## Fe₁₂SrO₁₉ (P6₃/mmc)
HSE06+D3 results
remark: D3 may have made this false
atomic volume: 10.6 A^3/atom
expt.: volume = 10.39 Å³/atom (diffraction)

## rhombohedral CsGeBr3 (R3m)
optB86b-vdW results
atomic volume: 34.5 A^3/atom

## MnPt (P4/mmm)
r2SCAN0 results
atomic volume: 15.1 A^3/atom
expt.: volume = 13.79 Å³/atom (diffraction)

## Pd₃Li₂B (P4₃32)
HSE06 results
atomic volume: 12.9 A^3/atom
expt.: volume = 12.83 Å³/atom (diffraction)

## 1T-VSe₂
r2SCAN+D3 results
atomic volume: 20.3 A^3/atom

## FeSO₄ (Pnma)
vdW-DF-cx results
atomic volume: 11.7 A^3/atom
expt.: volume = 11.81 Å³/atom (293 K, diffraction)

## CeTl₂P₂S₇ (P2₁/c)
vdW-DF3-opt2 results
atomic volume: 24.8 A^3/atom
expt.: volume = 25.06 Å³/atom (175 K, diffraction)

## C1b NiMnSb
PBE+D3 results
atomic volume: 16.6 A^3/atom
expt.: volume = 17.29 Å³/atom (diffraction)

## La₅Ge₃ (P6₃/mcm)
rev-vdW-DF2 results
atomic volume: 29.8 A^3/atom

## α-Co₂SiO₄
PBE+D3 results
remark: D3 may have made this false
atomic volume: 10.4 A^3/atom
expt.: volume = 10.62 Å³/atom (diffraction)

## Ho₂Ba₃P₄S₁₆ (Pbcn)
SCAN results
atomic volume: 25.0 A^3/atom
expt.: volume = 24.58 Å³/atom (293 K, diffraction)

## Sn₂Ir (Fm3̄m)
AM05 results
atomic volume: 21.2 A^3/atom
expt.: volume = 21.22 Å³/atom (diffraction)

## Fe₂P (P6̄2m)
revPBE results
atomic volume: 11.3 A^3/atom
expt.: volume = 11.42 Å³/atom (85 K, diffraction)

## ZnGd₂BaO₅ (Pnma)
PBE results
atomic volume: 14.6 A^3/atom
expt.: volume = 14.36 Å³/atom (diffraction)

## perovskite CoKF₃
vdW-DF2 results
atomic volume: 14.3 A^3/atom
expt.: volume = 13.49 Å³/atom (diffraction)

## Be₂SiO₄ (R3̄)
r2SCAN results
atomic volume: 8.8 A^3/atom
expt.: volume = 8.82 Å³/atom (diffraction)